According to PET-OMat-S+D3(BJ) (machine-learned potential), tetragonal Hg2ZnSe3 [I-4m2] has an atomic volume of 27.1 Å^3/atom.
At the PET-OMAD-S (machine-learned potential) level, CsCl-type CsBr [Pm-3m] (+2.4% biaxial strain in the (110) plane) shows an atomic volume of 39.2 Å^3/atom.
According to DFT (r2SCAN), orthorhombic ZrHfMo2Si4 [Pmm2] has an atomic volume of 16.5 Å^3/atom.
According to DFT-LDA, cubic VFe2Al [Fm-3m] (uniaxial [001] strain of -3%) has an atomic volume of 10.8 Å^3/atom.
At the revPBE+D3(BJ) level, wurtzite ZnO [P63mc] shows an atomic volume of 12.2 Å^3/atom. When ZnO (P63mc) is measured, the volume is 11.90 Å³/atom (293 K, diffraction).
According to PET-OMat-S (machine-learned potential), PbSi7C8 [R3m] has an atomic volume of 11.4 Å^3/atom.
According to PBE+D3(BJ), monoclinic W2Mo2S7Se [Pm] (uniaxial [010] strain of -1%) has an atomic volume of 17.5 Å^3/atom.
According to DFT-LDA, Be3ZnO4 [Pm] has an atomic volume of 7.8 Å^3/atom.
According to PET-OMat-S (machine-learned potential), tetragonal MoO2 has an atomic volume of 12.0 Å^3/atom. Measurements on it find a volume of 11.02 Å³/atom (diffraction).
According to DFT (PBEsol), CoCuTe4 [P21/c] (-1.5% biaxial strain in the (001) plane) has an atomic volume of 20.9 Å^3/atom.
According to DFT (r2SCAN), α-Sn has an atomic volume of 35.2 Å^3/atom. Measurements on it find a volume of 34.19 Å³/atom (diffraction).
At the Tersoff (force field) level, GeSi7 [R3m] shows an atomic volume of 20.3 Å^3/atom.
At the DFT (r2SCAN) level, Ti3Si [P42/n] shows an atomic volume of 16.2 Å^3/atom.
According to rVV10, trigonal Ge2Ga2S5 [P-3m1] has an atomic volume of 20.1 Å^3/atom.
At the MACE-MPA-0 (machine-learned potential) level, SnGeSi10 [Cm] shows an atomic volume of 21.8 Å^3/atom.
According to DFT (PBE), monoclinic Bi3SbPO4Cl [Cm] (-1.2% (001) biaxial strain) has an atomic volume of 18.9 Å^3/atom.
At the MACE-MPA-0 (machine-learned potential) level, cubic KRbAu2 [Fm-3m] shows an atomic volume of 34.6 Å^3/atom.
At the SevenNet-l3i5 (machine-learned potential) level, rock-salt SiC [Fm-3m] shows an atomic volume of 8.3 Å^3/atom. In experiments on SiC (24-layer polytype, R3m), the volume is 10.37 Å³/atom (diffraction).
At the Stillinger-Weber (force field) level, Hg2SSe [P-4m2] shows an atomic volume of 26.6 Å^3/atom.
At the PET-MAD-S 1.6 (machine-learned potential) level, cubic Sr3CdF8 [Pm-3m] shows an atomic volume of 15.4 Å^3/atom.
According to MACE-MPA-0 (machine-learned potential), rhombohedral Si7Ge3Sn4 [R3m] (at a pressure of 3 GPa) has an atomic volume of 23.9 Å^3/atom.
According to DFT-LDA, rutile TiO2 [P42/mnm] (+0.75% (001) biaxial strain) has an atomic volume of 10.1 Å^3/atom. In experiments on unstrained TiO2 (P42/mnm), the volume is 10.40 Å³/atom (diffraction).
At the DFT (PBEsol) level, orthorhombic CoPtNi2 [Pmm2] shows an atomic volume of 11.8 Å^3/atom.
At the GFN1-xTB (tight binding) level, orthorhombic Ga2Al2SbPAs2 [Aem2] (-3% (010) biaxial strain) shows an atomic volume of 22.7 Å^3/atom.